Simulation summary

compound	space group	case	method	remark	result	measured
HfZrO₄	I4₁/a, #88	neutral zirconium self-interstitial (Zrᵢ), cell size N_atoms = 24	rev-vdW-DF2	-	computed widest gap near the Fermi level 1.820 eV; computed gap between filled and empty levels 0.731 eV	-
LaNi2P2	I4/mmm	-	SevenNet-l3i5 (machine-learned potential)	-	volume 15.5 Å³ per atom	volume 15.47 Å³/atom (diffraction)
Sr4MgZnN4	Cmmm	-	r²SCAN	-	computed band gap 0.49 eV	-
Ta2W2GeSi7	Cm	-	MACE-MPA-0 (machine-learned potential)	-	formation energy -0.33 eV per atom	-
CoPtNi	P4/nmm	-	PET-OMat-S (machine-learned potential)	-	volume 12.6 Å³ per atom	-
HfTi4Se10	P-3m1	Sb substituting for Se (site 4 of 5), 10% Sb	PBE+D3(BJ)	-	density of states within about 0.4 eV of the Fermi level 0.351 states/eV per atom	-
Fe₃O₄	F4̄3m, #216	substitutional aluminum impurity at the iron site (AlFe) (site 1 of 3), on 1 of 12 sublattice sites	r²SCAN	doubtful: it includes the strain energy of another functional's geometry	substitution energy -4.04 eV	-
GeSiO₄ (010) surface	Cmmm, #65	9.2 Å slab	PBEsol	-	surface energy 1.26 J/m²	-
SnSSe	C2/m	sheet, 1 layer	LDA	-	ionization energy 6.28 eV	-
CoZn	P63/mmc	-	PBE	-	density of states within about 0.2 eV of the Fermi level 1.071 states/eV per atom; spin polarisation near the Fermi level -63.95 %; largest spin moment on one atom 1.416 μB	-
AgAl₃	-	(112̄0)-oriented film, roughly 10 Å in thickness, outermost Ag sites occupied by Zn	RPBE	-	density of states within about 0.2 eV of the Fermi level 0.453 states/eV per atom	-
Ba₃Zn₃P₂TeO₁₄	P321, #150	substitutional germanium impurity at the phosphorus site (GeP), on 1 of 4 sublattice sites	PBE	-	lattice constant a 8.657 Å; lattice constant c 5.368 Å; mean distance from the doped site to its 4 nearest neighbours 1.775 Å; change in volume per atom 1.046 %	-
GaAl₃O₆	R3, #146	substitutional silicon impurity at the aluminum site (SiAl) (site 1 of 3), on 1 of 12 sublattice sites	PET-OMat-S (machine-learned potential)	-	substitution energy 2.46 eV	-
InGaNAs	P3m1	(11-20) surface, 3.8 Å film	PBEsol	-	surface energy 0.50 J/m²	-
Ga2TeSe	R3m	sheet, 4 layers	PBE+D3(BJ)	-	mean distance to the nearest neighbour 2.512 Å; height between the outermost atoms 29.15 Å; mean spacing of the layers 8.088 Å	-
Fe₃CoPdNi	Amm2, #38	substitutional platinum impurity at the palladium site (PtPd), Pt doping level: 16.7%	PBE	-	lattice constant a 3.604 Å; lattice constant b 3.718 Å; lattice constant c 10.95 Å; mean distance from the doped site to its 12 nearest neighbours 2.612 Å; change in volume per atom 0.098 %	-